First-principles data

| Formula | Space group | Case | Method | Remark | Result | measured |
|---|---|---|---|---|---|---|
| FeSc3O6 | R-3 | point defect V_{O}⁰ | DFT-r2SCAN | - | net magnetic moment of the vacancy supercell relative to the pristine supercell 0.28 μ_B | - |
| stillwellite-type BaBAsO5 | - | - | DFT-r2SCAN | - | V/N 13.8 Å³ per atom | BaBAsO5 (P31): volume 13.54 Å³/atom (diffraction) |
| MgCd4Te5 | I-4m2 | - | r²SCAN+rVV10 | - | V/N 34.4 Å³ per atom | - |
| Zn4Se3S | I-42m | (102) surface, slab: large | the study of adsorption in HSE06+D4 (starting from r²SCAN's structures) | - | CO adsorption energy (HSE06+D4) -0.41 eV | - |
| LaCu2Bi2 | Cmcm | spin-paired calculation | r²SCAN+rVV10 | - | V/N 23.4 Å³ per atom | - |
| LiTa6O15 | Pmc2_1 | - | DFT-r2SCAN | - | V/N 13.3 Å³ per atom | - |
| BaZn2O3 | Cmcm | - | DFT-HSE06 | - | theoretical band gap 2.91 eV | - |
| Ba2PbB6O12 | R-3 | - | DD-r²SCANH with spin-orbit coupling | - | theoretical band gap 6.58 eV | - |
| filled skutterudite LaOs4Sb12(110) | - | - | r²SCAN+rVV10 | - | surface energy 1.36 J/m2 | - |
| α-Al2O3 | R-3c | (0001) surface | DFT-r2SCAN | about 0.6 eV more on a face of like energy | semi-local DFT electron affinity (EA) -0.52 eV; semilocal ionization energy 6.67 eV | Al2O3 (phase not stated): electron affinity 1.35 eV |
| α-tellurium dioxide | P4_12_12 | point defect Sn_{Te} | r²SCAN, against HSE06's band edges | - | acceptor charge transition level referenced to the VBM 2.26 eV; ionization energy of the deepest defect level, measured from the nearer band edge 1.90 eV; defect emission peak energy 1.27 eV; classical capture barrier height in the configuration coordinate diagram 0.41 eV | - |
| Ba2La2Se5 | Cmcm | - | r²SCAN+rVV10 | - | formation energy per atom -2.33 eV per atom | - |
| NiWO4 (nickel tungstate) | Cmmm | (010) surface plane | DFT-r2SCAN | - | IP 6.37 eV | - |
| CdGe2Te3 | Immm | - | r²SCAN+rVV10 | - | ρ_calc 6.66 g cm⁻³; energy relative to competing phases 71 meV/atom; cohesive energy per atom 2.97 eV per atom; DOS at the Fermi level 0.09 per eV per atom | - |
| HfP (hafnium phosphide) | P-6m2 | (20-21) surface plane | r²SCAN+rVV10 | - | surface energy 1.85 J/m2 | - |
| Lu2ZrO5 | Cmcm | - | DFT-HSE06 | - | formation energy per atom -3.64 eV per atom | - |
| Sc2AsSe | I4_1/amd | - | DFT-r2SCAN | - | ρ_calc 4.95 g cm⁻³; energy relative to competing phases 8 meV/atom; cohesive energy per atom 5.12 eV per atom; DOS at the Fermi level 0.41 per eV per atom | - |
| Lu16Zr15TiO56 | Cm | - | DFT-HSE06 | - | theoretical band gap 5.83 eV | - |
| Hf2Al5Ge | P4/mmm | - | DFT-r2SCAN | - | V/N 16.9 Å³ per atom | - |
| Y2NiAl4Ge2 | I4/mmm | - | DFT-r2SCAN | - | modulus of rigidity 67 GPa; Young's modulus 164 GPa | - |
| CuPdTe4(111) | P2/m | - | r²SCAN+rVV10 | - | surface energy 0.47 J/m2 | - |
| Ra3La4O9(11-1) | Cc | - | DFT-r2SCAN | - | surface energy 0.70 J/m2 | - |
| Y4AlN3(21-30) | P6_3/mmc | - | r²SCAN+rVV10 | - | surface energy 1.61 J/m2 | - |
| TbTiP | P4/nmm | (001) surface | DFT-r2SCAN | - | surface energy 0.96 J/m2 | - |